Fe3I4S [P1] | r2SCAN+U+rVV10 | cell volume per atom 34.4 Å3/atom
T2-Al2C2Mg [P-3m1] | r²SCAN | cell volume per atom 11.4 Å3/atom [observed: volume = 11.49 Å³/atom (298 K, diffraction)]